- β-lithium aluminide in Fd-3m: revPBE density of states within about 0.2 eV of the Fermi level 0.184 states/eV per atom, mean Fermi velocity 5.505 10⁵ m/s
- D019 Fe3Sn in P63/mmc, spins alternating (0001) planes: GGA-PBE density of states within about 0.2 eV of the Fermi level 0.938 states/eV per atom, largest spin moment on one atom 2.156 μB, energy relative to the ferromagnetic start 174.1 meV per Fe atom [experimental value: Fe3Sn (P63/mmc): ordered moment 2.27 μB (single crystal, for Fe, 2 K, SQUID saturation magnetisation per Fe)]
- CoFeO4, sheet, strained +3% along both in-plane axes: PBE+U density of states within about 0.2 eV of the Fermi level 0.375 states/eV per atom, spin polarisation near the Fermi level 99.83 %, largest spin moment on one atom 3.726 μB
- RuSe3Sr in Pm-3m: MS2 density of states within about 0.2 eV of the Fermi level 1.691 states/eV per atom
- As2BeGe in P3m1: GGA-PBEsol density of states within about 0.2 eV of the Fermi level 0.075 states/eV per atom
- IrSi4Ti3 in Pm: GGA-PBEsol density of states within about 0.2 eV of the Fermi level 0.554 states/eV per atom
- HfNb2CN2 in P-3m1: LDA (VWN) density of states within about 0.2 eV of the Fermi level 0.365 states/eV per atom
- HfTa in Cmmm, using the HfZr cell parameters: MS2 density of states within about 0.2 eV of the Fermi level 1.725 states/eV per atom